{"compound": "Sr7CaIr2O12", "space_group": "R32, No. 155", "method": "DFT (r2SCAN)", "ΔEf [eV per atom]": -2.54}
{"compound": "orthorhombic LiMgN", "method": "DFT (r2SCAN)", "ΔEf [eV per atom]": -0.78}
{"compound": "WMoSe2S2", "space_group": "P-3m1", "method": "r2SCAN+rVV10", "ΔEf [eV per atom]": -0.82}
{"compound": "Sr(AsF6)F", "space_group": "P-1, No. 2", "method": "DFT (r2SCAN)", "ΔEf [eV per atom]": -2.99}
{"compound": "Bi2RuO6", "space_group": "P42/mnm, No. 136", "method": "DFT (r2SCAN)", "ΔEf [eV per atom]": -1.10}
{"compound": "Pr2O2Te", "space_group": "I4/mmm, No. 139", "method": "DFT (r2SCAN)", "ΔEf [eV per atom]": -3.13}
{"compound": "Sr6Te5Se", "space_group": "C2/m, No. 12", "method": "r2SCAN+rVV10", "ΔEf [eV per atom]": -2.09}
{"compound": "NaLa(CO3)2", "space_group": "Pmc21, No. 26", "method": "DFT (r2SCAN)", "ΔEf [eV per atom]": -2.31}
{"compound": "La3Y13O24", "space_group": "C2, No. 5", "method": "DFT (r2SCAN)", "ΔEf [eV per atom]": -3.82}
{"compound": "BaNb2O6", "space_group": "P-31m", "method": "DFT (r2SCAN)", "ΔEf [eV per atom]": -3.10}
{"compound": "Na2PdC2", "space_group": "P-3m1, No. 164", "method": "DFT (r2SCAN)", "ΔEf [eV per atom]": -0.03}
{"compound": "Sc6MoO12", "space_group": "R-3", "method": "DFT (r2SCAN)", "ΔEf [eV per atom]": -3.49}
{"compound": "Ba2CaWO6", "space_group": "I4/m, No. 87", "method": "DFT (r2SCAN)", "ΔEf [eV per atom]": -3.07}
{"compound": "Sr2IrO4", "space_group": "I41/acd, No. 142", "method": "DFT (r2SCAN)", "ΔEf [eV per atom]": -2.19}
{"compound": "Ag2HgSnTe2S2", "space_group": "C2", "method": "r2SCAN+rVV10", "ΔEf [eV per atom]": -0.21}
{"compound": "Ba3InRhO6", "space_group": "R-3c, No. 167", "method": "DFT (r2SCAN)", "ΔEf [eV per atom]": -2.31}
{"compound": "LiUO2(AsO4)·4H2O", "space_group": "P4/n", "method": "r2SCAN+rVV10", "ΔEf [eV per atom]": -1.67}
{"compound": "ErCrTeO6", "space_group": "P-31c, No. 163", "method": "r2SCAN+U", "ΔEf [eV per atom]": -2.43}
{"compound": "AgInTeSe", "space_group": "Cc, No. 9", "method": "r2SCAN+rVV10", "ΔEf [eV per atom]": -0.41}
{"compound": "HfGeF6", "space_group": "Fm-3m, No. 225", "method": "DFT (r2SCAN)", "ΔEf [eV per atom]": -3.25}
{"compound": "Ni2FePdO6", "space_group": "R3", "method": "r2SCAN+U", "ΔEf [eV per atom]": -1.06}
{"compound": "Hf2Si", "space_group": "I4/mcm, No. 140", "method": "DFT (r2SCAN)", "ΔEf [eV per atom]": -0.79, "experiment": "formation enthalpy = -190 kJ/mol (298 K)"}
{"compound": "La4N2S3", "space_group": "Pnnm, No. 58", "method": "DFT (r2SCAN)", "ΔEf [eV per atom]": -2.21}
{"compound": "CoTe6O13", "space_group": "P-1, No. 2", "method": "r2SCAN+U", "ΔEf [eV per atom]": -1.18, "experiment": "CoTe6O13 (R-3): formation enthalpy = -2213 kJ/mol (at 298 K, by acid-solution calorimetry)"}